{"formula": "ZrPt2Sn3(001)", "sg": "P-4m2, tetragonal", "xc": "DFT (r2SCAN)", "remark": "on (001), next to Pt", "DFT-r2SCAN reaction barrier for H2 dissociation starting from the free molecule and clean surface [eV]": 0.13, "r2SCAN TS energy for H2 dissociation relative to the gas-phase molecule and clean surface [eV]": 0.13, "dissociative chemisorption energy of H2 with fragments on neighbouring sites at the r²SCAN level [eV]": 0.05}
{"formula": "AgBi2SbO4(TeO3)2(110)", "sg": "P-1, triclinic", "xc": "DFT (r2SCAN)", "specific surface energy [J/m^2]": 0.3}
{"formula": "LiZnSnSbO6(11-20)", "sg": "R3, rhombohedral", "xc": "band alignment in G0W0 (on r²SCAN's bands)", "remark": "a learned potential puts a cut that couldn't be used 0.78 J/m² lower", "quasiparticle ionisation energy (IE) from G_0W_0 [eV]": 9.40, "one-shot GW electron affinity at the most stable facet [eV]": 4.91}
{"formula": "tetragonal GeS2", "sg": "I-42d", "xc": "r²SCAN+rVV10", "atomic volume [Å3/atom]": 23, "experiment": "volume = 22.88 Å³/atom (diffraction)"}
{"formula": "Ba2MoO4", "sg": "I4/mmm, tetragonal", "case": "without spin polarization", "xc": "r²SCAN+rVV10", "formation energy per atom [eV/atom]": -2.7}
{"formula": "ThNiCu2", "sg": "R-3m, rhombohedral", "xc": "DFT (r2SCAN)", "atomic volume [Å3/atom]": 16}
{"formula": "GaAl3N4", "sg": "Pmn21", "xc": "r²SCAN+rVV10", "rigidity modulus [GPa]": 127, "tensile modulus [GPa]": 317}
{"formula": "La2Sc3O7(010)", "sg": "C2/m, monoclinic", "xc": "DFT (r2SCAN)", "work function [eV]": 2.6}
{"formula": "Mg7Fe2O9", "sg": "C2/m, monoclinic", "xc": "r²SCAN+U", "rigidity modulus [GPa]": 115, "tensile modulus [GPa]": 282}
{"formula": "beta-MoB", "sg": "Cmcm", "case": "(111) surface", "xc": "DFT (r2SCAN)", "specific surface energy [J/m^2]": 2.6}
{"formula": "Cr2VBO6", "sg": "Pnma, orthorhombic", "xc": "DFT (r2SCAN)", "bulk modulus K [GPa]": 215}
{"formula": "OsBeSi", "sg": "Fdd2, orthorhombic", "xc": "DFT (r2SCAN)", "bulk modulus K [GPa]": 256}
{"formula": "LaSb2Se", "sg": "Cmcm", "xc": "rev-vdW-DF2", "atomic volume [Å3/atom]": 29}
{"formula": "MgCdTe2", "sg": "I-42d, tetragonal", "xc": "derived from a search for surface states (r²SCAN+rVV10)", "remark": "may differ on a face or cut of like energy", "semilocal Eg(surface)/Eg(bulk) [%]": 99}
{"formula": "potassium tetrasilicate wadeite(10-10)", "xc": "DFT (r2SCAN)", "specific surface energy [J/m^2]": 1.5}
{"formula": "TiIrGe", "sg": "F-43m, cubic", "xc": "DFT (r2SCAN)", "density [g/cm^3]": 9.99, "energy relative to competing phases [meV/atom]": 41, "E_coh [eV/atom]": 5.96, "density of states at the Fermi level [per eV per atom]": 0.96}